| formula | space group | lab value | theory | result |
|---|---|---|---|---|
| MgTeS3 | P63 | - | HSE06 | theoretical smallest direct band-gap energy E_g,dir 3.03 eV; theoretical fundamental gap including spin–orbit effects 2.81 eV |
| Cs7AgPb8 | Pa-3 | - | HSE06 | theoretical smallest direct band-gap energy E_g,dir 1.08 eV; theoretical fundamental gap including spin–orbit effects 0.83 eV |
| Cu2Ti3Nb2O12 | C2 | - | HSE06 | theoretical smallest direct band-gap energy E_g,dir 2.20 eV; theoretical fundamental gap including spin–orbit effects 1.99 eV; density 4.53 g/cm^3; energy relative to the most stable decomposition products 23 meV atom⁻¹ |
| Ba2RuO5 | #107 | - | HSE06 | theoretical smallest direct band-gap energy E_g,dir 2.30 eV |
| double perovskite Ba2ScTaO6 | - | band gap 4.66 eV (powder, diffuse reflectance) | HSE06 | theoretical smallest direct band-gap energy E_g,dir 4.68 eV; theoretical fundamental gap including spin–orbit effects 4.61 eV |
| AgCl | #194 | AgCl (Fm-3m): smallest direct gap 5.15 eV | HSE06 | theoretical smallest direct band-gap energy E_g,dir 2.39 eV |
| AlGe2P | #25 | - | HSE06 | theoretical smallest direct band-gap energy E_g,dir 0.80 eV |
| NaLiTa2O4 | P-3m1 | - | HSE06 | theoretical smallest direct band-gap energy E_g,dir 2.71 eV |
| ilmenite TiSnO3 | - | band gap 1.82 eV (powder, diffuse reflectance) | r2SCANh | theoretical smallest direct band-gap energy E_g,dir 2.54 eV; theoretical fundamental gap including spin–orbit effects 2.11 eV; density 4.43 g/cm^3; energy relative to the most stable decomposition products 19 meV atom⁻¹ |
| In(TeO3)F | #14 | - | r2SCAN | theoretical smallest direct band-gap energy E_g,dir 4.10 eV |
| MgRuSe4 | #14 | - | HSE06 | theoretical smallest direct band-gap energy E_g,dir 1.28 eV |
| Cd2Ni3O8 | #12 | - | r2SCAN+rVV10 | theoretical smallest direct band-gap energy E_g,dir 0.93 eV |
| WMo2Se2S4 | #156 | - | HSE06+D3 | theoretical smallest direct band-gap energy E_g,dir 1.45 eV; theoretical fundamental gap including spin–orbit effects 1.21 eV; density 6.81 g/cm^3; energy relative to the most stable decomposition products 26 meV atom⁻¹ |
| HgGe2O5 | #55 | - | HSE06 | theoretical smallest direct band-gap energy E_g,dir 2.49 eV; density 8.01 g/cm^3; energy relative to the most stable decomposition products 74 meV atom⁻¹ |
| CaLa2Ta2N6 | #139 | - | HSE06 | theoretical smallest direct band-gap energy E_g,dir 1.00 eV |
| HgZnTe2 | I-42d | - | HSE06+D3 | theoretical smallest direct band-gap energy E_g,dir 1.17 eV; theoretical fundamental gap including spin–orbit effects 0.87 eV; density 7.15 g/cm^3; energy relative to the most stable decomposition products 2 meV atom⁻¹ |
| Zr3TiNb4O12N4 | #1 | - | HSE06 | theoretical smallest direct band-gap energy E_g,dir 3.00 eV; theoretical fundamental gap including spin–orbit effects 2.99 eV; density 6.11 g/cm^3; energy relative to the most stable decomposition products 54 meV atom⁻¹ |
| Cu2HgGeSeS3 | Cm | - | HSE06 | theoretical smallest direct band-gap energy E_g,dir 0.97 eV |
| BeTaBO5 | #14 | - | HSE06 | theoretical smallest direct band-gap energy E_g,dir 4.47 eV; density 6.86 g/cm^3; energy relative to the most stable decomposition products 192 meV atom⁻¹ |
| BeCdAs4 | #7 | - | HSE06 | theoretical smallest direct band-gap energy E_g,dir 1.78 eV |
| SbIF2 | #29 | - | HSE06 | theoretical smallest direct band-gap energy E_g,dir 3.68 eV; theoretical fundamental gap including spin–orbit effects 3.11 eV |
| SrGeN2 | #14 | - | HSE06 | theoretical smallest direct band-gap energy E_g,dir 4.01 eV; density 5.15 g/cm^3; energy relative to the most stable decomposition products 25 meV atom⁻¹ |
| Na16In4GeTe12 | I23 | - | HSE06 | theoretical smallest direct band-gap energy E_g,dir 1.88 eV; density 4.01 g/cm^3; energy relative to the most stable decomposition products 41 meV atom⁻¹ |
| MnTi2O5 | #15 | - | HSE06 | theoretical smallest direct band-gap energy E_g,dir 2.45 eV |